Simulation summary

With r2SCAN, we obtain for PtSi (platinum silicide) (P63mc, #186) an average volume per atom of 19.3 A^3/atom. Experimentally, PtSi (Pnma) has a volume of 14.79 Å³/atom (diffraction). Calculations on rock-salt indium phosphide with PBE+D3(BJ) yield an average volume per atom of 20.6 A^3/atom. In experiments on InP (F-43m), the volume is 25.27 Å³/atom (diffraction). With PW91, we obtain for double perovskite Ca2TiSiO6 an average volume per atom of 10.5 A^3/atom. Experimentally, Ca2TiSiO6 (Fm-3m) has a volume of 10.17 Å³/atom (diffraction). With PBEsol, we obtain for ZrTi3MoN5 (R3m, #160) an average volume per atom of 9.9 A^3/atom. With rigid-ion Morse (force field), we obtain for ilmenite-type MnGeO3 (R-3) (-2.4% uniaxial strain along [0001]) an average volume per atom of 10.4 A^3/atom. When unstrained MnGeO3 (Pbca) is measured, the volume is 12.20 Å³/atom (diffraction). With PBE+D3(BJ), we obtain for HAlO2 (Cmc21, #36) (+1.6% biaxial strain in the (010) plane) an average volume per atom of 8.1 A^3/atom. Experimentally, unstrained HAlO2 (Cmc21) has a volume of 8.16 Å³/atom (diffraction). With PBEsol, we obtain for Mn2Fe3 (Fmmm, #69) (-1.2% biaxial strain in the (001) plane) an average volume per atom of 10.5 A^3/atom. With PBE+D3(BJ), we obtain for CuBiBr2I2 (P2/m, #10) (at 3 GPa) an average volume per atom of 28.6 A^3/atom. With PBEsol, we obtain for Fe2S3 (iron(III) sulfide) (R-3c, #167) (-3% uniaxial strain along [0001]) an average volume per atom of 13.0 A^3/atom. Calculations on CdI2-type nickel dioxide (-1.5% biaxial strain in the (0001) plane) with PBE+D3(BJ) yield an average volume per atom of 9.9 A^3/atom. Calculations on Hf2Nb3SiCN3 (Imm2, #44) with PET-MAD-S 1.6 (machine-learned potential) yield an average volume per atom of 12.6 A^3/atom. With PET-MAD-S 1.6 (machine-learned potential), we obtain for Cd2SeTe (P-6m2, #187) (at 3 GPa) an average volume per atom of 24.6 A^3/atom. With PET-MAD-S 1.6 (machine-learned potential), we obtain for TiAlN2 (I-42d, #122) an average volume per atom of 11.4 A^3/atom. With vdW-DF2, we obtain for SnMgS2 (P-6m2) an average volume per atom of 33.1 A^3/atom. With PBEsol, we obtain for beta-Si3N4 (P63/m) (-0.5% uniaxial strain along [0001]) an average volume per atom of 10.5 A^3/atom. Experiment gives unstrained Si3N4 (P63/m) a volume of 10.39 Å³/atom (200 K, diffraction). Calculations on AgHgN (P-6m2, #187) with revPBE+D3(BJ)+SOC yield an average volume per atom of 18.8 A^3/atom. Calculations on TiCrN2 (P4/mmm, #123) with PBEsol yield an average volume per atom of 8.9 A^3/atom. Calculations on CsAu3Se2 (P-3m1) with PBEsol yield an average volume per atom of 29.6 A^3/atom. In the lab, it shows a volume of 29.64 Å³/atom (diffraction). With PBEsol, we obtain for CdZn3S2Te2 (Cmm2, #35) (P2 order) an average volume per atom of 24.7 A^3/atom. With PBE+rVV10L, we obtain for rock-salt lead selenide (+1% biaxial strain in the (001) plane) an average volume per atom of 30.0 A^3/atom. In the lab, unstrained PbSe (Fm-3m) shows a volume of 28.45 Å³/atom (120 K, diffraction). Calculations on K2TaSbO6 (P4/mmm, #123) (+2% uniaxial strain along [110]) with SevenNet-0 (machine-learned potential) yield an average volume per atom of 13.3 A^3/atom. With PBE, we obtain for B2 IrAl an average volume per atom of 13.7 A^3/atom. Calculations on stannite CZTS with MACE-MPA-0+D3(BJ) (machine-learned potential) yield an average volume per atom of 19.6 A^3/atom. When Cu2ZnSnS4 (I-4) is measured, the volume is 20.02 Å³/atom (293 K, diffraction). With PET-OMAD-S+D3(BJ) (machine-learned potential), we obtain for SnOS (P-4m2, #115) an average volume per atom of 17.7 A^3/atom.